Calculated properties

r2SCAN+rVV10 gives Sr3GaP3 [No. 64] a calculated band gap of 1.0 eV. the study of a defect (r2SCAN+rVV10, against HSE06's band edges) predicts that hydrogen in an interstitial position (H_i) in NaAlPo2 [No. 140] has a defect's formation energy in mid-gap, under the growth that favours it of 1.90 eV. Our DFT code (PBEsol) gives GaN: GaN with 1 F, 1 O and 2 H added, and 1 Ga and 1 N removed, in charge state −1, structure 1f79ad an energy from the start of 0.07 eV. r²SCAN gives the (110) surface of KWO3 [No. 221] a surface energy of 1.4 J/m2. GGA-PBE gives Th3Ga2 [No. 127] a density of 10.25 g/cm³, an energy above competing phases of 23 meV/atom, a cohesive energy of 5.23 eV/atom and a states at Fermi level of 1.46 per eV per atom. r2SCAN+rVV10 gives GaZrS [No. 129] a formation energy of -1.3 eV/atom. r2SCAN+rVV10 gives the (112) surface of Cs2PdBr4F2 [No. 139] a surface energy of 0.2 J/m2. PBE0 gives B1 ZnO a net magnetic moment of 0.0 μB/atom. Measurements on ZnO (P63mc) find a saturation moment per atom of 0.0045 μB (298 K, defect-induced magnetism, 480 nm thick film, maximum versus thickness; bulk is diamagnetic, SQUID magnetometry). GGA-PBE predicts that the (103) surface of SmNi2Si2 [No. 139] has an adsorption energy of H by PBE of -0.42 eV, an adsorption energy of N by PBE of -0.81 eV and an adsorption energy of H less that of N by PBE of 0.39 eV. r²SCAN gives TbRu2Al2B [P4/mmm] a density of 7.46 g/cm³, an energy above competing phases of -1 meV/atom and a states at Fermi level of 0.38 per eV per atom. VASP (PBEsol, Makov-Payne) predicts that polar HfO2 with an O3c vacancy next to Sn and Nb (Δμ(O) = −4 eV) has a depth of the first electron of 2.82 eV, an optical depth of the first electron of 3.96 eV and a binding energy of -0.137 eV. HSE predicts that fergusonite LaNbO4 [C2/c] has a calculated least direct gap of 5.41 eV. When LaNbO4 (C2/c) is measured, the band gap is 4.35 eV (monoclinic fergusonite, powder, UV-vis diffuse reflectance). r²SCAN predicts that K2Tc3Se6 [C2/c] has a volume of 25 Å³/atom. Our DFT code (PBEsol) predicts that Si: the Si(001) surface with 4 O and 1 H added, structure b82c1b has an energy from the start of -7.15 eV. r²SCAN predicts that ThAlSi2 [P-3m1] has a volume of 21 Å³/atom. r²SCAN gives LaCo2GeSi [No. 107] a net magnetic moment of 0.0 μB/atom. VASP (PBEsol) predicts that CuAl2 (C1) with the Al-richness parameter set to 0.75 has a share of the leading facets of 59.3 %, a mean work function of 4.34 eV and a mean surface stress of -0.348 N/m. r2SCAN+rVV10 predicts that the (0001) surface of Li2PtCl6 [P-31m] has a surface energy of 0.1 J/m2. Our DFT code (LDA) gives NiSi2 on Si, type A, Pt first, doped to 2 × 10²⁰ cm⁻³ an electron barrier of 0.236 eV, a work of separation of 2.36 J/m², a Fermi level's depth in the slab's own bands of 0.00 eV, a log10 of the n-type contact resistivity of -9.00 Ω cm² and a log10 of the p-type contact resistivity of -8.71 Ω cm². r²SCAN predicts that CaHPO4 [No. 5] has a net magnetic moment of 0.0 μB/atom. r²SCAN gives hydrogen in an interstitial position (H_i) in V2MoB6 [No. 191] a binding energy of one added H atom of -2.38 eV, a volume that one added H atom takes up of 2.6 Å³ and a change of the cell's net moment with one H atom added of 0.00 μB. HSE gives Pb(HF2)F [P21/m] a calculated least direct gap of 6.35 eV. HSE (33% exact exchange) with charged-cell correction predicts that a crystal of Ga2O3 with magnesium doping of 10^15.6 per cm³, thermally annealed at 700 °C following 1000 °C growth at anion share 1 under hydrogen at 10^0 bar (remark: hydrogen from H2 or its compound with the anion, whichever gives it the lower chemical potential) has an acceptor level of 1.25 eV. GGA-PBE gives the (041) surface of La2Ni2In [No. 65] (without spin polarization) a work function of 3.0 eV. r²SCAN gives EuGaGeH [No. 156] a volume of 18 Å³/atom. r²SCAN gives Ba3ZrO5 [No. 140] a formation energy of -3.1 eV/atom. r²SCAN gives SrBeSi [No. 194] a density of 3.19 g/cm³, an energy above competing phases of 42 meV/atom, a cohesive energy of 3.75 eV/atom and a states at Fermi level of 0.21 per eV per atom. r2SCAN+rVV10 gives Tl3AlF6 [No. 12] a density of 7.50 g/cm³, an energy above competing phases of -16 meV/atom and a cohesive energy of 4.36 eV/atom. HSE06, with the vacuum from r2SCAN+rVV10 predicts that the (111) surface of NaLi2Sb [No. 225] has an ionisation energy by HSE06 of 2.61 eV and an electron affinity by HSE06 of 1.38 eV. GGA-PBE gives Th2Ga [No. 140] a formation energy of -0.4 eV/atom. r²SCAN predicts that the (0001) surface of ThAl2Si2 [No. 164] has a barrier to splitting gaseous H2 in r2SCAN of 0.95 eV, a transition-state energy for splitting H2 in r2SCAN of 0.95 eV and an energy of H2's fragments side by side in r2SCAN of 0.22 eV. GGA-PBE predicts that the (111) surface of PaRu3 [Pm-3m] has a work function of 4.0 eV.